First-principles data

formula; symmetry; case; functional; remark; result; measured
ordered Zr₀.₅Ti₀.₅; Pm3̄m, No. 221; -; PBE; -; "density 5.789 g/cm^3; mean NN distance 2.959 angstrom; unit cell dimension a 3.417 angstrom; mean Ti-site bond distance (CN = 8) 2.959 angstrom"; -
Ba₂OS; P3m1, No. 156; -; PBE; -; "density 3.826 g/cm^3; mean NN distance 2.711 angstrom; unit cell dimension a 4.622 angstrom; lattice constant c 7.570 angstrom; mean S-site bond distance (CN = 4) 2.969 angstrom"; -
YLaSi₂O₇; C2, No. 5; -; PBE; -; "density 4.256 g/cm^3; mean NN distance 1.768 angstrom; unit cell dimension a 7.123 angstrom; unit-cell parameter b 9.241 angstrom; lattice constant c 4.784 angstrom; β angle of the conventional unit cell 101.1 °"; -
ordered Hf₀.₅Zr₀.₅Zn₃; I4mm, No. 107; -; PBEsol; -; "density 8.706 g/cm^3; mean NN distance 2.724 angstrom; unit cell dimension a 4.116 angstrom; lattice constant c 14.91 angstrom; mean Zn-site bond distance (CN = 12) 2.822 angstrom"; -
thallium monoselenide; Fm3̄m, No. 225; -; r2SCAN; -; "density 8.652 g/cm^3; mean NN distance 3.007 angstrom; unit cell dimension a 6.014 angstrom; minimum nearest-neighbour distance for Tl 3.007 angstrom"; TlSe (tetragonal, I4/mcm): density 8.15 g/cm³
LiDy4ReCd2; R-3m; -; PBEsol; -; "density 9.436 g/cm^3; mean NN distance 2.983 angstrom; unit cell dimension a 5.117 angstrom; lattice constant c 24.86 angstrom; mean Re-site bond distance (CN = 8) 3.009 angstrom"; -
ordered Sc₀.₆Ga₀.₄N; I4/mmm, No. 139; -; PBEsol; -; "density 5.412 g/cm^3; mean NN distance 2.090 angstrom; unit cell dimension a 3.137 angstrom; lattice constant c 21.48 angstrom; mean Ga-site bond distance (CN = 6) 2.163 angstrom"; -
NbMoS₄; P6̄m2, No. 187; -; rVV10; -; "density 4.614 g/cm^3; mean NN distance 2.470 angstrom; unit cell dimension a 3.302 angstrom; lattice constant c 12.09 angstrom; mean S-site bond distance (CN = 3) 2.470 angstrom"; -
ZnCuS₂; P4/nmm, No. 129; external pressure of 2 GPa; r2SCAN+rVV10; -; "density 4.376 g/cm^3; mean NN distance 2.334 angstrom; mean Cu-site bond distance (CN = 5) 2.491 angstrom"; -
V₂O₂S; I4₁md, No. 109; -; PBEsol; -; "density 3.912 g/cm^3; mean NN distance 1.948 angstrom; unit cell dimension a 5.619 angstrom; lattice constant c 8.924 angstrom; mean S-site bond distance (CN = 2) 2.239 angstrom"; -
InSn₂NbO₆; P4/mmm, No. 123; -; PBEsol; -; "density 6.625 g/cm^3; mean NN distance 2.142 angstrom; unit cell dimension a 4.068 angstrom; lattice constant c 8.196 angstrom; mean Sn-site bond distance (CN = 12) 2.895 angstrom"; -
PbZnO2; Pmma; -; rev-vdW-DF2; -; "density 6.929 g/cm^3; mean NN distance 2.102 angstrom; unit cell dimension a 5.702 angstrom; unit-cell parameter b 5.742 angstrom; lattice constant c 4.459 angstrom; mean Pb-site bond distance (CN = 4) 2.370 angstrom"; -
indium niobate; Pban, No. 50; -; PBE; -; "density 6.348 g/cm^3; mean NN distance 1.939 angstrom; unit cell dimension a 5.088 angstrom; unit-cell parameter b 5.516 angstrom; lattice constant c 5.065 angstrom; mean In-site bond distance (CN = 4) 2.150 angstrom"; -
L12 Ni₃Ge; -; -; PBEsol; -; "density 9.422 g/cm^3; mean NN distance 2.493 angstrom; unit cell dimension a 3.526 angstrom; mean Ge-site bond distance (CN = 12) 2.493 angstrom"; a = 3.567 Å (Cu3Au type)
TiSnS4; Imma; -; PBEsol; -; "density 3.860 g/cm^3; mean NN distance 2.455 angstrom; unit cell dimension a 6.844 angstrom; unit-cell parameter b 7.298 angstrom; lattice constant c 10.16 angstrom; mean S-site bond distance (CN = 3) 2.499 angstrom"; -
LuRh₃B; Pm3̄m, No. 221; -; PBE; -; "density 11.29 g/cm^3; mean NN distance 2.260 angstrom; unit cell dimension a 4.174 angstrom; mean Lu-site bond distance (CN = 12) 2.952 angstrom"; a = 4.126 Å (powder)
iron platinum; R3̄m, No. 166; -; PBE; -; "density 14.79 g/cm^3; mean NN distance 2.697 angstrom; unit cell dimension a 2.726 angstrom; lattice constant c 13.14 angstrom; mean Fe-site bond distance (CN = 12) 2.711 angstrom"; FePt (tetraferroplatinum, P4/mmm): density 15.07 g/cm³
Ta2W2S5Te3; Cm; -; PBE+D3(BJ); -; "density 8.639 g/cm^3; mean NN distance 2.509 angstrom; unit cell dimension a 26.45 angstrom; unit-cell parameter b 3.260 angstrom; lattice constant c 5.805 angstrom; β angle of the conventional unit cell 102.2 °"; -
VTaC₂; P6̄m2, No. 187; -; r2SCAN; -; "density 10.55 g/cm^3; mean NN distance 2.134 angstrom; unit cell dimension a 3.024 angstrom; lattice constant c 5.086 angstrom; mean Ta-site bond distance (CN = 6) 2.215 angstrom"; -
B2 PdAl; Pm-3m; -; r2SCAN; -; "density 7.793 g/cm^3; mean NN distance 2.643 angstrom; unit cell dimension a 3.052 angstrom; mean Pd-site bond distance (CN = 8) 2.643 angstrom"; density 7.812 g/cm³ (cubic, phase stable above 1128 K, X-ray), a = 3.053 Å (B2, high-temperature phase, 560-700 C)
Hf2SnO6; Immm; -; PBE; -; "density 9.540 g/cm^3; mean NN distance 2.195 angstrom; unit cell dimension a 3.565 angstrom; unit-cell parameter b 5.101 angstrom; lattice constant c 10.95 angstrom; mean Sn-site bond distance (CN = 8) 2.217 angstrom"; -
Ba₂CuS₃; P6̄, No. 174; -; PBE; -; "density 3.385 g/cm^3; mean NN distance 2.509 angstrom; unit cell dimension a 7.254 angstrom; lattice constant c 4.676 angstrom; mean radius of the first coordination shell around the sulfur site 2.222 angstrom"; -
VReSe4; P-6m2; -; PBE+D3(BJ); -; "density 8.055 g/cm^3; mean NN distance 2.495 angstrom; unit cell dimension a 3.296 angstrom; lattice constant c 12.12 angstrom; mean V-site bond distance (CN = 6) 2.471 angstrom"; -
NaSb2; Fd-3m; -; PBEsol; -; "density 4.955 g/cm^3; mean NN distance 3.343 angstrom; unit cell dimension a 8.940 angstrom; mean Na-site bond distance (CN = 16) 3.747 angstrom"; -
WMoS4; P-6m2; -; rev-vdW-DF2; -; "density 6.291 g/cm^3; mean NN distance 2.413 angstrom; unit cell dimension a 3.170 angstrom; lattice constant c 12.38 angstrom; mean S-site bond distance (CN = 3) 2.413 angstrom"; -
Cr3O2Se; P-6m2; at 5 GPa; PBEsol; doubtful; "density 5.902 g/cm^3; mean NN distance 1.987 angstrom; mean radius of the first coordination shell around the chromium site 2.023 angstrom"; -
MnSeO4; Ama2; -; rev-vdW-DF2; -; "density 4.208 g/cm^3; mean NN distance 1.732 angstrom; unit cell dimension a 5.477 angstrom; unit-cell parameter b 12.37 angstrom; lattice constant c 4.611 angstrom; minimum nearest-neighbour distance for Mn 1.674 angstrom"; MnSeO4 (α, NiSO4 type, Cmcm): density 4.175 g/cm³ (X-ray density)
InTe; R3m; -; PBE+D3(BJ); -; "density 5.723 g/cm^3; mean NN distance 2.825 angstrom; unit cell dimension a 4.324 angstrom; lattice constant c 26.06 angstrom; mean Te-site bond distance (CN = 3) 2.860 angstrom"; InTe (I4/mcm): density 6.29 g/cm³ (298 K)
Co₃Ag₃Sn₂; R3m, No. 160; -; PBE; -; "density 9.164 g/cm^3; mean NN distance 2.613 angstrom; unit cell dimension a 4.425 angstrom; lattice constant c 23.65 angstrom; mean radius of the first coordination shell around the cobalt site 2.933 angstrom"; -
MoNbTe4; P-6m2; -; rev-vdW-DF2; -; "density 7.480 g/cm^3; mean NN distance 2.768 angstrom; unit cell dimension a 3.604 angstrom; lattice constant c 13.80 angstrom; mean Nb-site bond distance (CN = 6) 2.792 angstrom"; -
HfSnSe₄; P3̄m1, No. 164; -; PBE+D3(BJ); -; "density 6.772 g/cm^3; mean NN distance 2.696 angstrom; unit cell dimension a 3.773 angstrom; lattice constant c 12.19 angstrom; mean Hf-site bond distance (CN = 6) 2.682 angstrom"; -
LaAlS₃; I4̄m2, No. 119; -; PBEsol; -; "density 3.428 g/cm^3; mean NN distance 2.508 angstrom; unit cell dimension a 3.962 angstrom; lattice constant c 16.18 angstrom; mean radius of the first coordination shell around the sulfur site 2.557 angstrom"; -